Computed values

Within r²SCAN, CsRb2GaF6 (P-1) is found to have a static dielectric constant ε0 of 6.3.

SrCd2F6 (P-31m) was studied in SOGGA, where its static dielectric constant ε0 equals 7.8.

Within GGA-PBEsol, c-boron monoarsenide is found to have a static dielectric constant ε0 of 10.0.

Within r2SCAN+D3(BJ), SrPdF6 (Fm-3m) is found to have a static dielectric constant ε0 of 4.1.

Ra2ZrSnO6 (Fm-3m) was studied in GGA-PBEsol, where its static dielectric constant ε0 equals 24.0.

Within r²SCAN, NaBiSTe (R3m) is found to have a static dielectric constant ε0 of 47.9.

Within r²SCAN, Cu2InGaS4 (I-4) is found to have a static dielectric constant ε0 of 9.2.

Bi2TeS3 (P1) was studied in GGA-PBEsol (remark: doubtful), where its static dielectric constant ε0 equals 41.3.

Within r2SCAN+D3(BJ)-ATM, Cs2PdH4 (P4_2/mnm) (uniaxial strain ∥ [001]: +3.6%) is found to have a static dielectric constant ε0 of 5.7.

Within GGA-PBEsol, K2HgSe2 (I4/mmm) is found to have a static dielectric constant ε0 of 6.4.

Within GGA-PBEsol, Ra4SbP3H4 (R3m) (remark: doubtful) is found to have a static dielectric constant ε0 of 17.6.

Within DFT-LDA, hafnium germanate (Cmmm) is found to have a static dielectric constant ε0 of 19.3.

CaB2Se4 (Cccm) (same cell size and shape as CaB2S4) was studied in GGA-PBEsol (remark: doubtful), where its static dielectric constant ε0 equals 9.9.

Mg4ZnS2Se3 (Imm2) ((001) in-plane biaxial strain of +0.75%) was studied in GGA-PBEsol, where its static dielectric constant ε0 equals 7.6.

Within GGA-PBEsol, LiCuAl2SeTe3 (P1) is found to have a static dielectric constant ε0 of 9.8.

α-gallium sesquioxide (R-3c) ((10-10) in-plane biaxial strain of -3.6%) was studied in r²SCAN, where its static dielectric constant ε0 equals 13.1. Experimentally, Ga2O3 (alpha, corundum, R-3c) has a static permittivity of 18.01 (film, along c, 300 K, infrared ellipsometry with LST relation).